Simulation summary

When the (11$\bar{2}$0) surface of CdZnTe$_{2}$ (space group #160) (d$_{slab}$ = 4.5 Å) is calculated with PET-MAD-S 1.6 (machine-learned potential), the surface energy is 0.25 J/m2.
When SnGeSe2 (space group P21/m) is calculated with r²SCAN+rVV10, the computed smallest direct gap is 0.983 eV.
We ran PBEsol on Fe$_\text{Al}$ (7-fold site) in EuGaAl$_{2}$As (space group #156) (1/12 substitution) and found that its lattice constant a is 4.158 Å, its lattice constant c is 7.105 Å, its mean distance from the doped site to its 7 nearest neighbours is 2.529 Å and its change in volume per atom is -1.424 %.
When the (001) surface of Na (space group #223) (d$_{slab}$ = 7.5 Å) is calculated with PBE, the surface energy is 0.22 J/m2. Measurements on Na (bcc, Im-3m) find a mean surface energy of 0.273 J/m² (polycrystal, ultrasonic measurement).
When SnSSe (space group #164) is calculated with HSE06, the computed widest gap near the Fermi level is 1.475 eV and the computed gap between filled and empty levels is 1.475 eV. In experiments on SnSSe (alloy, P-3m1), the band gap is 1.59 eV (nanostructure, diffuse reflectance).
We ran LDA on a 2D sheet of orthorhombic SnSe (space group #62) (1L) and found that its ionization potential is 4.58 eV. In the lab, SnSe (orthorhombic (GeS-type, Pnma)) shows an ionisation energy of 4.92 eV ((100) face, XPS secondary cut-off).
We ran LDA on the (100) surface of Li$_{9}$Al$_{4}$ (space group #2) (d$_{slab}$ = 4.3 Å) and found that its work function is 2.55 eV.
We ran PBE on a slab model of the (001) surface of FeCoNi (roughly 12 angstroms thick, using the ordered phase's crystallographic axes) and found that its magnetic moment is 1.71 μB/atom.
When the (11$\bar{2}$0) surface of InGa$_{2}$Al$_{2}$Sb$_{5}$ (space group #160) (d$_{slab}$ = 4.4 Å) is calculated with r²SCAN0+D4, the computed smallest direct gap is 2.745 eV.
When In$_\text{Ti}$ (site 1 of 2) in NbTi$_{3}$O$_{8}$ (space group #65) (1/6 substitution) is calculated with PBEsol, the lattice constant a is 6.583 Å, the lattice constant b is 6.651 Å, the lattice constant c is 6.020 Å, the mean distance from the doped site to its 6 nearest neighbours is 2.132 Å and the change in volume per atom is 2.733 %.
We ran PBE on the (110) surface of AlScGaN$_{3}$ (space group #107) (d$_{slab}$ = 6.5 Å) (remark: doubtful: it includes the strain energy of another functional's geometry) and found that its surface energy is 0.81 J/m2.
We ran PBE on a neutral Sn-on-Pd antisite in L12 Pd3Sn (space group Pm-3m) (32-atom cell, Pd-rich) and found that its formation energy is 2.86 eV.
When O$_\text{N}$ in TaZrCN (space group #123) (1/8 substitution) is calculated with PBEsol, the substitution energy is -1.35 eV.
When the (010) surface of Si$_{2}$As$_{2}$O (space group #36) (d$_{slab}$ = 12.6 Å) is calculated with PBE, the ionization potential is 5.11 eV.
When MnBi$_{2}$Te$_{4}$ (space group #166) is calculated with PBE+D3(BJ), the lattice constant a is 4.271 Å and the lattice constant c is 40.30 Å. Experimentally, it has a = 4.324, c = 40.888 Å (295 K, X-ray powder diffraction).
When the (11$\bar{2}$0) surface of Cd$_{2}$SSe (space group #156) (d$_{slab}$ = 4.2 Å) is calculated with PBEsol, the electron affinity is 3.76 eV.